Calculated properties

Task: estimate the GGA-PBEsol result for tetragonal ZrCoGe2 (space group #129).
Answer: enthalpy of formation -0.63 eV atom⁻¹

Measurements on unstrained TiSe2 (P-3m1) find a volume of 21.60 Å³/atom (diffraction).
Q: What does r²SCAN+D3(BJ) give for 1T-TiSe2 (space group P-3m1) (+0.75% uniaxial strain along [11-20])?
A: The atomic volume is 21.9 Å^3/atom.